r2SCAN+rVV10 gives TaMo2VO8 (space group No. 156) a magnetic moment of 0.14 μB per atom. PET-OMAD-S+D3(BJ) (machine-learned potential) predicts that PtHf3Se8 (space group No. 1) (Cm ordered phase) (remark: doubtful: a label or description may not fit the structure that was computed) has a configurational energy (C2/m ordering taken as zero) of -0.480 meV per atom. mTASK gives wolframite-type MoNiO4 (space group No. 13) a largest on-site spin moment of 1.714 μB. As measured, MoNiO4 (C2/m) has an ordered moment of 1.62 μB (for Ni, 1.5 K, neutron powder diffraction). vdW-DF-cx predicts that La9Rh2Sn3 (space group P-3m1) has an electronic density of states near the Fermi level (within about 0.4 eV) of 0.948 states/eV per atom. rev-vdW-DF2 predicts that Mo2WSe4Te2 (space group No. 156) has a theoretical minimum direct band gap of 0.731 eV. MGGAC gives NiAgB2Cl8 (space group P-3m1) a spin polarisation of the electronic states near the Fermi level of -99.98 % and a largest on-site spin moment of 0.962 μB. hybrid DFT (HSE06) predicts that hanawaltite (Hg7O3Cl2) (-2% equibiaxial strain in (001)) (remark: without LO-TO splitting) has an ω_max(Γ) of 585 1/cm. DFT (PBEsol) gives Rh2MoMn (space group No. 123) (remark: not the ground state) an isotropic aggregate VS of 3.289 km s⁻¹ and a Debye temperature (elastic) of 455.6 K. DFT (PBEsol) gives gamma-TiCu (space group P4/nmm) a V/N of 13.8 Å^3/atom. In the lab, TiCu (P4/nmm) shows a volume of 14.22 Å³/atom (diffraction). MACE-MPA-0 (machine-learned potential) predicts that Hg6S3Se2Te (space group No. 160) has a lowest optical-branch frequency at the BZ center (negative for an imaginary mode) of 15.34 1/cm. DFT (LDA) gives Nb3B4 (space group No. 71) (+4.5% [010]/[100] shear strain) a theoretical energy gap of 0.00 eV. When unstrained Nb3B4 (Immm) is measured, the band gap is 0 eV (metallic, no gap). hybrid DFT (HSE06) predicts that Hf6NiBi2 (space group P-62m) has an electronic density of states near the Fermi level (within about 0.2 eV) of 0.449 states/eV per atom.